InGa3Al2N6 in Cm, -1% biaxial strain in the (001) plane by PBEsol (remark: doubtful) → directionally averaged hole effective mass (harmonic mean) 0.601 m0
monoclinic NaCrMoS4 in P2/m by PET-OMat-S (machine-learned potential) (remark: without LO-TO splitting) → top zone-centre optical mode 358 cm-1
orthorhombic TiSO5 in Pnma by PBE (remark: doubtful) → directionally averaged hole effective mass (harmonic mean) 1.746 m0
orthorhombic SiC in Imm2 by PET-OMAD-S (machine-learned potential) → G_H 116.3 GPa, E_VRH 288.1 GPa, Poisson's ratio (Hill) 0.238, longitudinal sound velocity v_l (polycrystalline) 10.69 km s⁻¹, polycrystalline shear wave velocity 6.264 km s⁻¹, θ_D from the mean sound velocity 923.3 K; vs lab value: SiC (3C, F-43m): Debye temperature = 1200 K (300 K); SiC (6H, P63mc): Young's modulus = 450 GPa (approximate value); SiC (alpha, P63mc): shear modulus = 178 GPa (ceramic, 298 K, sintered, >98 wt% SiC, bulk density 3.14-3.18 g/cm3); SiC (phase not stated): longitudinal speed of sound = 11.73 km/s (ultrasonic), transverse speed of sound = 7.6 km/s (macroscopically isotropic); SiC (α (mainly 6H), P63mc): Poisson's ratio = 0.16 (ceramic, pressureless sintered with B, residual graphite, density 3.163 g/cm3, ultrasonic wave speeds)
rhombohedral Mn2Ni4AuSi in R-3m by PBEsol → net magnetic moment μ 1.0 μB per atom
hexagonal HfSi2 in P6/mmm by PBE (remark: doubtful: it includes the strain energy of another functional's geometry) → total energy with respect to the Cmcm structure 407.1 meV/atom
ScGaO3 in R3c, at 2.5 GPa by PW91 → calculated smallest direct gap 3.828 eV
hexagonal TaNb2N3 in P-6m2 by PBE → DOS near E_F (about ±0.2 eV) 0.100 states/eV per atom
tetragonal HgZnSnS4 in I-4, -4.5% [110] uniaxial strain by PET-OMat-S (machine-learned potential) → elastic strain energy 6.574 meV/atom, applied uniaxial stress (σ > 0 for tension) -1.841 GPa
tetragonal CsPbIBr2 in P4/mmm by r²SCAN+D3(BJ) → formation energy from the elements -1.6 eV per atom
HfSiCSn in R3m by rev-vdW-DF2 → calculated density 7.908 g/cm^3, ⟨d_NN⟩ 2.272 Å, cell length a 3.214 Å, c lattice constant 47.51 Å, mean first-shell distance ⟨R⟩ for the Hf site 2.813 Å
Sn7Si3 in Imm2, +2% biaxial strain in the (001) plane, other dimensions held by PBEsol → DOS near E_F (about ±0.2 eV) 0.519 states/eV per atom, elastic strain energy 6.965 meV/atom, half-trace of the in-plane stress tensor (compression negative) 2.227 GPa
trigonal ScCu2AlO4 in P-3m1 by SevenNet-l3i5 (machine-learned potential) → cell volume per atom 12 Å³/atom
monoclinic ordered Hg3SnSe3.5Te0.5 in Pm by PET-OMAD-S (machine-learned potential) → G_H 16.31 GPa, E_VRH 43.28 GPa, Poisson's ratio (Hill) 0.327, longitudinal sound velocity v_l (polycrystalline) 2.638 km s⁻¹, polycrystalline shear wave velocity 1.339 km s⁻¹, θ_D from the mean sound velocity 154.5 K
trigonal ordered Al0.5Ga0.5N in P3m1 by GW (G0W0 from PBE) → calculated band gap 4.3 eV
La2O3 in P6/mmm by PBE → total (electronic + ionic) dielectric constant 23; vs lab value: La2O3 (hexagonal, P-3m1): static permittivity = 30
2H-AlP by PBEsol → stiffness matrix element C33 171.1 GPa, stiffness matrix element C44 35.77 GPa
TaS2, sheet, -1.2% biaxial strain in its plane by PBEsol → DOS near E_F (about ±0.2 eV) 0.719 states/eV per atom, elastic strain energy 4.822 meV/atom, average in-plane stress (tensile positive) -2.084 N/m
cubic NbN by PBE → bulk elastic modulus 310 GPa; vs lab value: bulk modulus = 319 GPa (on a polycrystal)
AgZn2GaO4 in P2/m, at 2 GPa by HSE06@PBE → calculated band gap 2.0 eV
Heusler LiAg2Sn by r2SCAN → DOS near E_F (about ±0.2 eV) 0.227 states/eV per atom, average electron speed at the Fermi level 12.31 10⁵ m/s
rhombohedral AuAlAsI in R3m by PBEsol+D3(BJ) → formation energy from the elements -0.2 eV per atom
rock-salt AgCl, biaxial ε_∥ = +3%, (110) plane by PBE → cell volume per atom 22 Å³/atom; vs lab value: unstrained AgCl (Fm-3m): volume = 21.33 Å³/atom (diffraction)
trigonal PbSi4C5 in P3m1 by PBE+D3(BJ) → electron effective mass m* 0.55 m0
rhombohedral ordered Sn0.2Si0.8C in R3m by PBE → formation energy from the elements 0.1 eV per atom
orthorhombic NbZrTa2Si8 in Amm2 by r2SCAN → DOS near E_F (about ±0.4 eV) 0.382 states/eV per atom
diamond cubic Sn by PBE → bulk elastic modulus 36 GPa; vs lab value: bulk modulus = 43 GPa (diamond cubic (alpha))
NiAs-type CrSb, pressurized to 10 GPa by PBE (remark: doubtful) → average electron speed at the Fermi level 4.059 10⁵ m/s
rhombohedral PbTiO3 in R3m by r2SCAN → formation energy from the elements -2.6 eV per atom; vs lab value: PbTiO3 (P4mm): formation enthalpy = -1191 kJ/mol (single crystal, 298 K, Knudsen effusion mass spectrometry with DSC heat capacities)
orthorhombic Zr2V3W4Mo in Cmm2 by MACE-MPA-0 (machine-learned potential) → lowest ω_opt(Γ) (< 0 if imaginary) 28.10 cm-1
trigonal CdBe3S4 in P3m1 by PBE → cell volume per atom 17 Å³/atom
cubic ordered In0.75Ga0.25P in P-43m, ε_biax = -3% in the (001) plane, all other strains zero by PBEsol → calculated smallest direct gap 1.063 eV; vs lab value: In0.75Ga0.25P (P63mc): band gap = 1.6 eV (nanostructure, 10 K, photoluminescence assigned to band-to-band emission)